Computed values

DFT (PBEsol) gives GdCrO$_3$ (Pnma) (remark: not the ground state) a unit-cell parameter a of 5.521 angstrom, a b-axis length of 7.555 angstrom and a lattice parameter c of 5.265 angstrom. Experimentally, it has a = 5.508, b = 7.615, c = 5.325 Å (polycrystal, 295 K, powder X-ray diffraction, on the paper's own axes).

DFT (PBEsol) gives MgYNiCu(110) surface (F-43m) (4.6 Å thick) (remark: doubtful: the k-mesh, or the interpolation on it, may be too coarse) a D(E) averaged from about 0.2 eV below to about 0.2 eV above E$_F$ of 0.751 states/eV per atom.

HSE06 hybrid DFT gives CdHg$_2$S$_3$(100) surface (Imm2) (8.3 Å thick) an E$_{surf}$ of 0.25 J/m².

DFT (PBEsol) gives a neutral hafnium interstitial in Hf$_3$GaC (Cmcm) (30-atom supercell, elemental reference states) a defect formation energy of 5.33 eV.